Q: What does r²SCAN0 give for SrSnF6 (R-3)?
A: The computed lowest direct bandgap is 9.565 eV.

Task: estimate the mBEEF result for YLaCN2O2 (P3m1) (remark: doubtful).
Answer: hole eff. mass (directional harmonic avg.) 2.898 mₑ

Task: estimate the GGA-PBEsol result for NaCs2At3 (P-3m1).
Answer: highest Γ-point phonon frequency of the simulation cell 120.6 cm⁻¹

Task: estimate the r²SCAN result for Rb6OPo2 (P-3m1) (remark: without LO-TO splitting).
Answer: ω_max(Γ) 254 cm⁻¹

Task: estimate the GGA-PBEsol result for AlZn2Cd4 (I4/mmm).
Answer: V/N 19.9 A^3/atom

Q: What does rVV10 give for Si (P2_1/m) (at 6 gigapascals)?
A: The V/N is 19.9 A^3/atom.
Measurements on Si (Fd-3m) at ambient pressure find a volume of 20.02 Å³/atom (298 K, diffraction).

Q: What does r²SCAN+SOC give for Mg2Cd2S3Se (Pmm2)?
A: The E_form is -1.21 eV per atom.

Task: estimate the GGA-PBEsol result for Ti3Rh2Ag (P4/mmm) (remark: without LO-TO splitting).
Answer: ω_max(Γ) 285 cm⁻¹

Task: estimate the HSE result for RuPdSrGe2 (I-4m2) (in the SrNiRuGe2 lattice).
Answer: computed bandgap energy 0.00 eV

Task: estimate the GGA-PBEsol result for Al2In2PSbAs2 (Pm) (remark: doubtful).
Answer: static relative permittivity 15.6

Task: estimate the SevenNet-l3i5 (machine-learned potential) result for InCrBi2O6 (R3) (remark: without LO-TO splitting).
Answer: ω_max(Γ) 599 cm⁻¹

Task: estimate the GW (G0W0@r²SCAN) result for CuGa3As2Te2 (P-4m2) (+1% biaxial strain in the (110) plane, other dimensions held).
Answer: computed bandgap energy 0.56 eV

Task: estimate the SCAN+rVV10 result for Mn2CuAgO4 (P-6m2) (remark: not the ground state).
Answer: density of states N(E) averaged over approximately E_F ± 0.2 eV 0.409 states/eV per atom, spin polarization near the Fermi level 100 % and maximum spin magnetic moment on a single atom 3.808 μB

Task: estimate the PET-OMat-S (machine-learned potential) result for AlGa2Ti (I4/mmm).
Answer: softest optical mode frequency at q = 0 (negative if unstable) 130.6 cm⁻¹

Q: What does GGA-PBEsol give for Ga2InP2As (I-4m2) (at 1 gigapascals)?
A: The softest optical mode frequency at q = 0 (negative if unstable) is 68.63 cm⁻¹, the directionally averaged lattice thermal conductivity κ_L at 300 K is 32.71 W/(m·K), the phonon thermal conductivity κ_ph in the plane normal to c at 300 K is 35.27 W/(m·K) and the lattice thermal conductivity (κ_xx + κ_yy + κ_zz)/3 at 300 K with one isotope per element is 33.23 W/(m·K).

Task: estimate the HSE result for GaPdRhMg (F-43m).
Answer: E_form -0.89 eV per atom

Q: What does r²SCAN give for Pb4ZnS3Se2 (R3m)?
A: The computed lowest direct bandgap is 1.029 eV.

Q: What does GGA-PBEsol give for Ag3GeS4 (I-42m)?
A: The density of states N(E) averaged over approximately E_F ± 0.2 eV is 0.679 states/eV per atom, the arithmetic mean of the Voigt and Reuss shear moduli is 15.16 GPa, the polycrystalline Young's modulus (Hill) is 42.39 GPa, the C11 is 79.25 GPa, the C12 is 66.06 GPa and the C13 is 62.40 GPa.

Task: estimate the GGA-PBEsol result for In2YCsI6 (R3).
Answer: C33 12.48 GPa, C44 4.54 GPa, highest Γ-point phonon frequency of the simulation cell 154.8 cm⁻¹ and Poisson's ratio (Hill) 0.428

Task: estimate the BEEF-vdW result for Ba2RbO6At (R-3).
Answer: V/N 19.3 A^3/atom

Q: What does PET-OMat-S (machine-learned potential) give for Ca3VO4 (P2/c)?
A: The V/N is 13.2 A^3/atom.

Task: estimate the PBEsol+DMFT result for L12 Ni3Mn (Pm-3m) ([001] axis strained uniaxially by +1%).
Answer: largest long-lived d-shell local moment in the paramagnetic state 3.445 μB and max. instantaneous d moment 3.624 μB

Task: estimate the r²SCAN result for ZnLi3 (I4/mmm).
Answer: ρ 2.187 g/cm3, mean distance to the closest neighbouring atom 2.808 Å, unit cell dimension a 4.172 Å, unit-cell parameter c 7.522 Å and mean bond length between the Li site and its 12 nearest neighbours 2.856 Å

Task: estimate the r²SCAN result for CdZnSSe (Cm) (remark: without LO-TO splitting).
Answer: ω_max(Γ) 288 cm⁻¹